Calculated properties

## Sb4Te3 [R-3m, No. 166], (0001) biaxial strain, ε = -0.75%
r2SCAN+D3(BJ) results
strain component in the direction normal to (0001): 0.977 %

## CaAlNO [Pca21]
r²SCAN results
ΔE_f: -2.34 eV/atom

## MnGeSe4 [P2/m], spins alternating (100) planes
rev-vdW-DF2 results
mean atomic volume: 21.6 Å3/atom

## TiTaNiCu2 [P4/nmm, No. 129]
mTASK results
remark: doubtful
density of states N(E) averaged over approximately E_F ± 0.2 eV: 0.401 states/eV per atom

## Zn3HgS2Se2 [R3m]
GW (G₀W₀@r2SCAN) results
theoretical band gap: 1.72 eV

## B1 thallium chloride, (110) biaxial strain, ε = -1%
GW (G₀W₀@r2SCAN) results
theoretical band gap: 3.64 eV
experimental value: unstrained TlCl (Pm-3m): band gap 3.2 eV (single crystal, luminescence excitation spectra)

## ScRhSnAl4 [P4/mmm, No. 123], (100) biaxial strain, ε = -1%
SOGGA results
theoretical band gap: 0.00 eV

## Mn3Co4Pt [P-4m2, No. 115]
SevenNet-0 (machine-learned potential) results
G_H: 39.50 GPa
aggregate Young's modulus Y (VRH): 107.1 GPa
single-crystal elastic constant C11: 147.2 GPa
single-crystal elastic constant C12: 120.1 GPa
single-crystal elastic constant C13: 108.0 GPa
single-crystal elastic constant C33: 143.4 GPa

## ScInN2 [Cm, No. 8]
LDA results
remark: doubtful: it includes the strain energy of another functional's geometry
ΔE_f: -1.12 eV/atom

## Al2Si2O7 [Fd-3m, No. 227]
LDA results
mean atomic volume: 8.2 Å3/atom

## NbIr2Co [Cmcm, No. 63]
RPA@r2SCAN results
ΔE_f: -0.50 eV/atom

## Cs3AsS4 (cesium tetrathioarsenate) [I-43m, No. 217]
LDA results
ΔE_f: -0.93 eV/atom